Computed values

Compound & Symmetry & Case & Theory & Remark & Result & experimental value \\
\hline
AuAg$_{9}$InBi & #38 & - & PET-MAD-S 1.6 (machine-learned potential) & doubtful: the cell and its end members may not have kept one structure & mixing energy relative to AuAg$_{9}$In$_{2}$ and AuAg$_{9}$Bi$_{2}$ in the Cmmm structure 2.350 meV atom⁻¹ & - \\
CdSnO$_{3}$ & #12 & V$_\text{Sn}$[0], 30-atom cell & rSCAN & - & total magnetization of the cell 4 Bohr magnetons; maximum local spin moment 0.877 Bohr magnetons & - \\
B1 CaTe (001) & - & 9.4 Å film & HSE06 & - & computed direct gap E$_{g}$,dir 2.606 eV & - \\
Ga$_{4}$Al$_{3}$N$_{4}$P$_{3}$ & #8 & - & PBEsol & - & E$_{form}$ -0.60 eV per atom & - \\
hcp Ag & - & B$_\text{Ag}$, 1 in 36 & LDA & doubtful: it includes the strain energy of another functional's geometry & substitutional energy 2.98 eV & - \\
InGaN2 & Pmc21 & - & HSE06@PBE & - & computed largest eigenvalue gap in the neighborhood of the Fermi level 1.561 eV; computed highest occupied to lowest unoccupied eigenvalue gap 1.561 eV & In0.5Ga0.5N (alloy, wurtzite, P63mc): band gap = 1.75 eV (film, 295 K, optical absorption) \\
B2 AuMg & Pm-3m & (110) surface, 18.4 Å film & PBE+D3(BJ) & - & density of states within about 0.2 eV of the Fermi energy 0.313 states/eV per atom & - \\
WC-type NbN & P-6m2 & O substituting for N, 1 in 18 & PBEsol & - & unit-cell edge length a 2.933 Å; length of lattice vector c 2.861 Å; ⟨d$_{NN}$⟩ (dopant site, 6-fold coordination) 2.236 Å; ΔV$_{atom}$/V$_{atom}$ 0.115 % & - \\
TiO2 & Pnma & - & PBEsol & - & atomic volume 16.5 Å^3/atom & TiO2 (P42/mnm): volume = 10.40 Å³/atom (diffraction) \\
Sc2Ge2S5 & P-3m1 & - & LDA & - & E$_{form}$ -1.27 eV per atom & - \\
AlB$_{3}$Sb$_{4}$ & #215 & - & PET-OMAD-S+D3(BJ) (machine-learned potential) & - & atomic volume 20.0 Å^3/atom & - \\
cubic ZnS & - & - & PBE & - & atomic volume 20.2 Å^3/atom & volume = 19.09 Å³/atom (diffraction) \\
CuAu-ordered GaAlN$_{2}$ & - & V$_\text{Ga}$[0], 32-atom cell & PBEsol & - & total magnetization of the cell 3 Bohr magnetons; maximum local spin moment 0.444 Bohr magnetons & - \\
HfSnO$_{4}$ (010) & #11 & 5.2 Å film & HSE06@PBE & - & IP 7.28 eV & - \\
Ba$_{2}$Sn (010) & #62 & 5.5 Å film & MACE-MPA-0 (machine-learned potential) & - & surface energy σ 0.30 J m⁻² & - \\
ullmannite NiSbS & - & Se$_\text{S}$, 1 in 8 & optB88-vdW & - & density of states within about 0.4 eV of the Fermi energy 0.435 states/eV per atom & - \\